Crystal  Symmetry  expt.  Functional  Volume [Å³/atom]
orthorhombic Ti3Sn  -  -  DFT-r2SCAN  18
Ca2N (calcium nitride)  R-3m, No. 166  volume = 24.02 Å³/atom (298 K, diffraction)  vdW-DF3-opt2  23
As4 Si1 Sr4  P-43n, No. 218  -  r²SCAN+rVV10  29
Ag2 As1 Cu1 Se4  I-4, No. 82  -  HSE06+D3  23
Cd1 Se1 Te1  P213, No. 198  -  DFT-r2SCAN  28
Sc4TiN4 (scandium titanium nitride)  I4/m, No. 87  -  DFT-r2SCAN  12
As2 Ge2 Mo1 W1  Cm, No. 8  -  DFT-HSE06  17
MnCd2In4Sn2  C2/m  -  DFT-r2SCAN  25
Ag1 Ca2 Cu2 La1 O6  P4/mmm, No. 123  -  DFT-r2SCAN  13
Co3 Ge3 Ir1 Sn3 Te6  R-3, No. 148  -  DFT-r2SCAN  23
CuFe2Se3 (copper iron selenide)  Pnma, No. 62  -  DFT-r2SCAN  21
Cs2GaO2 (cesium gallium oxide)  Ibam, No. 72  -  DFT-r2SCAN  50
ZnBe2S3 (zinc beryllium sulfide)  I-4m2, No. 119  -  DFT-HSE06  16
Au1 Po2 Te3  Cmcm, No. 63  -  DFT (LDA)  29
Ba1 Ge2 Te5  I-42m, No. 121  -  r²SCAN+rVV10  45
Cu3Sn intermetallic  Pm-3m, No. 221  Cu3Sn (Cmcm): volume = 14.29 Å³/atom (293 K, diffraction)  r²SCAN+rVV10  14
WBeC2 (tungsten beryllium carbide)  I-42d, No. 122  -  DFT-r2SCAN  11
Au2 Pd1 Po3 Te3  P31m, No. 157  -  DFT-r2SCAN  27
I2 La4 Te3  P-3m1, No. 164  -  vdW-DF-cx  36
BiTe4  R-3m  -  rev-vdW-DF2  33
Ti7Cd3C4  R-3m  -  DFT-r2SCAN  14
zircon GdVO4  -  volume = 13.86 Å³/atom (293 K, diffraction)  DFT-r2SCAN  14
F6 Ge1 Ti1  Cc, No. 9  -  DFT-r2SCAN  15
Zr6Pt2Pb intermetallic  I4/mcm, No. 140  -  DFT-PBEsol  21